Sr2IrRhZn4 (space group Amm2), +1.12% shear strain between [001] and [100]; HSE06; calculated band gap: 0.0 eV
Zr$_2$TiPd$_2$Si$_3$ (space group Cmc2$_1$, no. 36); AM05; calculated band gap: 0.0 eV
ZrVS$_2$ (space group Pmma, no. 51), using the ZrTiS$_2$ cell parameters; PBEsol+DMFT; calculated band gap: 0.0 eV
MgCrF$_5$ (space group C2/c, no. 15), spiral order, spins rotating in 90° steps; HSE06; calculated band gap: 5.1 eV
ordered Ga$_{0.5}$Al$_{0.5}$As (space group P3m1, no. 156); GW (G0W0 from r²SCAN); calculated band gap: 1.8 eV
CuAgC4N6 (space group Amm2), +2% biaxial strain in the (001) plane, other dimensions held; HSE06; calculated band gap: 3.7 eV
Rh$_2$Al$_3$ (space group P-3m1, no. 164); TM; calculated band gap: 0.0 eV
γ-gallium selenide (space group R3m, no. 160), uniaxially strained by +0.5% along [11-20]; TASK; calculated band gap: 2.2 eV [experiment: unstrained GaSe (R3m): band gap = 2.0 eV]
Pd$_5$Ni$_4$ (space group Immm, no. 71); PBEsol; calculated band gap: 0.0 eV
C$_3$H$_9$ClSi (space group P2$_1$/m, no. 11), external pressure of 2 GPa; LDA; calculated band gap: 6.0 eV
Ag$_3$InAl$_2$Se$_6$ (space group I-4, no. 82); HSE06; calculated band gap: 1.8 eV
C$_{10}$H$_{10}$O$_4$Te$_2$ (space group P-1, no. 2); evGW0@r²SCAN; calculated band gap: 4.9 eV
Nb2GaC MAX phase (space group P63/mmc), +1% uniaxial strain along [0001]; HISS+SOC; calculated band gap: 0.0 eV
ZrPt$_6$Ag (space group P4/mmm, no. 123), -2.4% (001) biaxial strain; SCAN; calculated band gap: 0.0 eV
KLaSn$_2$O$_6$ (space group P4/mmm, no. 123), uniaxially strained by +2.4% along [100]; r2SCAN; calculated band gap: 2.1 eV
SrHOBr (space group P6$_3$mc, no. 186); ωB97X; calculated band gap: 10.1 eV